Calculated properties

compound	symmetry	case	method	volume per atom [Å³/atom]	expt.
orthorhombic SnSi$_{2}$Ge$_{3}$	Imm2	biaxially strained by +1.2% in the (001) plane	MACE-MPA-0 (machine-learned potential)	24.1	-
W6Mo	Fmmm	+0.75% uniaxial strain along [010]	PBEsol	15.7	-
hexagonal MoSbBr	P$\bar{6}$m2	-	PBE+D3(BJ)	21.6	-
orthorhombic La$_{4}$N$_{2}$O$_{3}$	Pnnm	-	MACE-MPA-0+D3(BJ) (machine-learned potential)	17.1	-
monoclinic Sc$_{5}$InN$_{6}$	C2/m	-	SevenNet-0+D3(BJ) (machine-learned potential)	11.3	-
monoclinic IrPt$_{3}$Si$_{4}$	Pm	-	PBEsol	14.6	-
monoclinic GaAl$_{3}$P$_{3}$As	Cm	biaxially strained by +1% in the (001) plane	PET-MAD-S 1.6+D3(BJ) (machine-learned potential)	21.0	-
Pd2AuAgZn2	P-6m2	-	PBE	15.9	-
monoclinic Sn$_{2}$Ge$_{3}$Si$_{3}$	Cm	-2.4% [100] uniaxial strain	GFN1-xTB (tight binding)	24.8	-
Si3H	P-3m1	+1% biaxial strain in the (0001) plane	rev-vdW-DF2	18.4	-
Bi2SSeTe	R3m	-1% biaxial strain in the (0001) plane	PBE+D3(BJ)	28.5	-
Cu	Fm-3m	-	PET-OMat-S (machine-learned potential)	11.8	volume 11.81 Å³/atom (diffraction)